MgZnSi2O6 (R3); DFT-PBEsol; elastic constant C33: 327.1 GPa; elastic constant C44: 66.10 GPa; Poisson's ratio (Hill average): 0.283; longitudinal speed of sound in a polycrystal: 8.675 km/s; transverse speed of sound in a polycrystal: 4.772 km/s; elastic Debye temperature: 763.0 K
GaAlBAs3 (P3m1); SevenNet-0 (machine-learned potential); elastic constant C44: 29.55 GPa; Poisson's ratio (Hill average): 0.303; Vickers hardness (empirical estimate): 4.906 GPa; longitudinal speed of sound in a polycrystal: 5.005 km/s; transverse speed of sound in a polycrystal: 2.658 km/s; elastic Debye temperature: 325.8 K
CaIn₂ intermetallic (P6₃/mmc), +2.4% biaxial strain in the (0001) plane; DFT (r2SCAN); volume: 28.1 Å³ per atom
calcium zirconium platinum oxide Ca₂ZrPtO₆ (C2/m); PET-OMat-S (machine-learned potential) (remark: without LO-TO splitting); top optical phonon: 684 cm⁻¹
aluminum orthoniobate (Cmmm), +0.8% biaxial strain in the (010) plane; DFT-PBE; longest distance from O to its first shell of neighbours: 2.000 Å; strain normal to the (010) plane: -0.519 %
Ba₂Ti₂Se₃Te₃ (P-6m2), at 2 GPa; LAK; calculated band gap: 0.00 eV
wurtzite GaAs (P63mc); hybrid DFT (HSE06); calculated band gap: 0.97 eV [measured: GaAs (phase not stated): band gap 1.42 eV (crystalline material)]
hafnium nickel silicide HfNi₂Si₂ (I4/mmm), +2.4% biaxial strain in the (001) plane, other dimensions held; DFT-PBE; mean distance to the nearest neighbour: 2.426 Å; shortest distance from Si to its first shell of neighbours: 2.293 Å; longest distance from Si to its first shell of neighbours: 2.340 Å
Zn2SeTe (R3m); DFT-PBEsol; mean electron mass: 0.08 electron masses
Cs4IrPtF12 (P-3m1); PW91; net moment: 0.06 μB per atom
tantalum tungsten titanium carbide Ta₄WTi₂C₇ (Cm); DFT (LDA) (remark: doubtful: the average over energy may be far from the value at the Fermi level itself, and can even change the other way); density of states within about 0.4 eV of the Fermi level: 0.316 states/eV per atom
cobalt(II) aluminate (Fd-3m); rSCAN; largest spin moment on one atom: 2.538 μB [measured: ordered moment 2.4 μB (spinel, powder, for Co, 1.6 K, zero-field 59Co NMR with measured hyperfine coupling)]
mercury lead oxide HgPbO₃ (R32), -2% biaxial strain in the (0001) plane; DFT (r2SCAN); energy relative to the unstrained cell: 8.854 meV/atom; mean in-plane stress, positive in tension: -4.656 GPa
Tb₄Mn₇Bi₆ intermetallic (Im-3m); DFT-PBE (remark: 4f levels left out); calculated gap between filled and empty bands at the mesh's k-points, which can be wider than the band gap (0 if under 0.1 eV): 0.00 eV
zinc silicon nitride (R3m); DFT-PBE; mean electron mass: 0.23 electron masses
HgZnSeTe (R3m), +1% uniaxial strain along [11-20]; DFT-PBE (remark: without LO-TO splitting); top optical phonon: 193 cm⁻¹